Calculated properties

CuN4Sr8 (space group R-3m) by r2SCAN meta-GGA -> V/N 28 Å^3/atom
Na2HCl (space group P4/mmm) by r2SCAN meta-GGA -> formation enthalpy -1.1 eV per atom
Cd2Pd3Sc (space group P4/mmm) by r2SCAN meta-GGA -> formation enthalpy -0.6 eV per atom
B-Nb2O5 by r2SCAN meta-GGA -> ρ 5.226 g cm⁻³, average nearest-neighbor distance 1.859 Å, unit-cell parameter a 12.80 Å, b-axis lattice constant 4.891 Å, c-axis lattice parameter 5.576 Å, lattice parameter β (conventional cell) 104.5 °; vs measured: density 5.29 g/cm³ (B, X-ray), a = 12.73 Å (crystal structure determination, on the paper's own axes)
Cu6MoO8 (space group Pm-3), -2.4% uniaxial strain along [110] by r2SCAN meta-GGA -> ρ 6.229 g cm⁻³, average nearest-neighbor distance 1.948 Å, shortest bond length from Mo to its first coordination sphere 2.125 Å, distance from molybdenum to the furthest atom in its first coordination sphere 2.161 Å, average strain perpendicular to the loading direction 1.093 %
ordered Nb0.5Ta0.5CuAl2 (space group C2) by MACE-MPA-0 (machine-learned potential) -> modulus of rigidity (Hill average) 54.34 GPa, Hill-averaged Young's modulus 145.5 GPa, ν (Hill average) 0.339, polycrystalline longitudinal sound velocity 5.692 km/s, v_t (polycrystal) 2.809 km/s, θ_D from elastic constants 377.9 K
GaN3Sc2 (space group Cmcm), -1.5% biaxial strain in the (100) plane by r2SCAN meta-GGA -> energy relative to the unstrained structure 4.822 meV/atom, ⟨σ_∥⟩ (tension positive) -3.917 GPa
Ni2Pd9Se (space group P4/mmm) by SOGGA11 (remark: doubtful) -> magnetic moment per atom 0.2 μB per atom
CuHfSn (space group P63/mmc) by r²SCAN+rVV10 -> formation enthalpy -0.3 eV per atom
ordered CeSeBr0.5Cl0.5 (space group P-4m2), +2% uniaxial strain along [001] by GGA-PBEsol -> density of states within about 0.2 eV of the Fermi energy 2.816 states/eV per atom, degree of spin polarisation around E_F 97.90 %, largest single-site spin moment (m_max) 0.938 μ_B, energy relative to the unstrained structure 3.192 meV/atom, axial stress under uniaxial loading (tensile positive) 2.257 GPa
O3SrZr (space group Cmcm), at 7.5 GPa by HSE06 hybrid DFT -> computed E_gap 5.2 eV
LiNbO3-type MgO3Ti, +1.5% uniaxial strain along [1-100] by HSE06 hybrid DFT -> computed E_gap 5.2 eV; vs measured: unstrained MgO3Ti (geikielite, R-3): band gap 3.7 eV
CoIr9Ru2 (space group P4/mmm), at 3 GPa by r2SCAN meta-GGA -> magnetic moment per atom 0.2 μB per atom
CO2 (space group Pbcn) by HSE06+D3 -> computed E_gap 8.4 eV
alpha-As2Te3 (space group C2/m), +3% shear strain between [001] and [010] by rev-vdW-DF2 -> computed lowest direct band-gap energy E_dir 0.407 eV; vs measured: unstrained As2Te3 (C2/m): band gap 1.0 eV (298 K)
ILi6O5P (space group F-43m), +2% biaxial strain in the (001) plane by r2SCAN meta-GGA -> V/N 12 Å^3/atom
Fe2Co3 (space group R-3m) by GGA-PBEsol -> computed E_gap 0.0 eV
AsBa2SbZn (space group Cmc21) by PBEsol+D3 (remark: doubtful: it includes the strain energy of another functional's geometry) -> formation enthalpy -0.9 eV per atom
Ba2O5Pd3 (space group Cmmm) by r2SCAN meta-GGA -> distance from oxygen to the furthest atom in its first coordination sphere 2.050 Å
F3HLi4 (space group Pm-3m), -0.75% uniaxial strain along [111] by GGA-PBEsol -> reciprocal of the direction-averaged inverse hole effective mass 1.937 m_e, energy relative to the unstrained structure 0.192 meV/atom, axial stress under uniaxial loading (tensile positive) -0.992 GPa
Cu5PtTaTi (space group Pmm2), -3.6% biaxial strain in the (001) plane by r2SCAN meta-GGA -> V/N 13 Å^3/atom
Co2AgCu (space group P4mm) by GGA-PBEsol -> density of states within about 0.4 eV of the Fermi energy 0.830 states/eV per atom, degree of spin polarisation around E_F -54.83 %, largest single-site spin moment (m_max) 1.633 μ_B
B4CrNb4Os (space group P4/m) by r2SCAN meta-GGA -> density of states within about 0.2 eV of the Fermi energy 0.446 states/eV per atom, modulus of rigidity (Hill average) 182.9 GPa, Hill-averaged Young's modulus 452.6 GPa, elastic stiffness constant C11 530.6 GPa, elastic stiffness constant C12 135.0 GPa, elastic stiffness constant C13 210.8 GPa
Al2NbNi2Rh3 (space group P3m1) by r2SCAN meta-GGA -> density of states within about 0.2 eV of the Fermi energy 0.641 states/eV per atom
I4O12RbSc (space group C2) by HSE06 hybrid DFT -> average of the 4 shortest interatomic distances from the Sc site 2.099 Å
MoNb2Pt (space group P4/mmm) by HSE06 hybrid DFT -> computed E_gap 0.0 eV
Cu2Te3 (space group R-3m) by HSE06+D3(BJ) -> V/N 21 Å^3/atom
C8H4N2 (space group P21/c), at 3 GPa by HSE06+D3 -> unit-cell parameter a 3.605 Å, b-axis lattice constant 6.952 Å, c-axis lattice parameter 11.04 Å, ρ 1.569 g cm⁻³, average nearest-neighbor distance 1.145 Å, shortest bond length from H to its first coordination sphere 1.077 Å; vs measured: C8H4N2 (P21/c): a = 3.868, b = 7.08, c = 12.127 Å (single crystal, 293 K, single-crystal diffraction, on the paper's own axes)
alpha-CF4, at 2 GPa by r²SCAN+D3(BJ) (remark: doubtful) -> reciprocal of the direction-averaged inverse hole effective mass 6.557 m_e
C28H16N2 (space group C2/c), at 1.5 GPa by PET-MAD-S 1.6+D3(BJ) (machine-learned potential) (remark: doubtful: it relaxed to a cell whose proportions differ from the given one's by over 8%) -> lowest q = 0 optical phonon frequency ν_opt (minus sign if imaginary) 28.76 cm-1
Hf2RhV3 (space group R-3m) by r2SCAN meta-GGA -> unit-cell parameter a 5.132 Å, c-axis lattice parameter 12.71 Å, ρ 10.52 g cm⁻³, average nearest-neighbor distance 2.718 Å, shortest bond length from Hf to its first coordination sphere 3.010 Å, distance from hafnium to the furthest atom in its first coordination sphere 3.175 Å
Si2Sn3Y2 (space group C2/m) by GGA-PBEsol -> formation enthalpy -0.5 eV per atom